First-principles data

| Formula | Space group | System | measured | Method | Remark | Result |
|---|---|---|---|---|---|---|
| La4Ti3O12 | R-3 | Ag substituting for Ti (site 2 of 2), 1 in 6 | undoped La4Ti3O12 (R-3): band gap 3.95 eV (powder, diffuse reflectance onset) | r2SCAN+rVV10 | doubtful | theoretical widest gap near the Fermi level 1.351 eV |
| cadmium indium oxide | I41/amd | calcium dopant on a cadmium site, substituted fraction x = 1/4 | - | HSE | - | theoretical widest gap near the Fermi level 2.751 eV; theoretical gap between filled and empty levels 2.751 eV |
| ThBaP2O8 | C2/c | - | - | mTASK | - | theoretical widest gap near the Fermi level 6.540 eV; theoretical gap between filled and empty levels 6.540 eV |
| PdPbF4 | I4/mcm | - | - | HSE | - | theoretical widest gap near the Fermi level 3.045 eV; theoretical gap between filled and empty levels 3.045 eV |
| AlInP2 | Pmm2 | neutral oxygen interstitial defect, 24 atoms per supercell | Al0.5In0.5P (alloy, F-43m): smallest direct gap 2.69 eV (film, 5 K) | RS-DDH | - | theoretical widest gap near the Fermi level 2.049 eV; theoretical gap between filled and empty levels 2.049 eV |
| Y2CI2 | R-3m | - | - | rVV10 | - | theoretical widest gap near the Fermi level 0.491 eV; theoretical gap between filled and empty levels 0.491 eV |
| Bi2Sb2S3Te3 | - | neutral missing bismuth atom in a sheet, 20 atoms per supercell | - | HSE12 | - | theoretical widest gap near the Fermi level 0.915 eV; theoretical gap between filled and empty levels 0.000 eV |
| Sc2GeO5 | C2/c | neutral missing oxygen atom (site 5 of 8), 48 atoms per supercell | - | HISS | - | theoretical widest gap near the Fermi level 5.041 eV; theoretical gap between filled and empty levels 5.041 eV |
| Al2Ga5As7 | Imm2 | silicon dopant on a gallium site (site 3 of 3), substituted fraction x = 1/10 | - | HSE | - | theoretical widest gap near the Fermi level 1.368 eV; theoretical gap between filled and empty levels 0.000 eV |
| CdK2CsF5 | Immm | - | - | LDA | - | theoretical widest gap near the Fermi level 4.178 eV; theoretical gap between filled and empty levels 4.178 eV |
| CdZn3S4 | P-4m2 | Ga substituting for Zn (site 1 of 2), 1 in 12 | Cd0.25Zn0.75S (alloy, P63mc): band gap 3.2 eV (film, optical absorption) | HSE | - | theoretical widest gap near the Fermi level 2.433 eV; theoretical gap between filled and empty levels 0.000 eV |
| RhScSr3O6 | R-3c | barium dopant on a strontium site, substituted fraction x = 1/12 | - | evGW0@r2SCAN | - | theoretical widest gap near the Fermi level 4.559 eV; theoretical gap between filled and empty levels 4.559 eV |
| beta-gallium monosulfide | P63/mmc | lead dopant on a gallium site, 6.25% Pb doping | undoped GaS (P63/mmc): band gap 2.5 eV | TASK | - | theoretical widest gap near the Fermi level 1.161 eV; theoretical gap between filled and empty levels 0.000 eV |
| Al5In2As5Sb2 | Cm | - | - | HSE | - | theoretical widest gap near the Fermi level 1.173 eV; theoretical gap between filled and empty levels 1.173 eV |
| Pb6STe5 | P-1 | neutral sulfur-on-tellurium antisite (site 3 of 3), 24 atoms per supercell | - | HSE | - | theoretical widest gap near the Fermi level 1.181 eV; theoretical gap between filled and empty levels 1.181 eV |
| AlB3P3As | Pm | - | - | LAK | - | theoretical widest gap near the Fermi level 0.817 eV; theoretical gap between filled and empty levels 0.817 eV |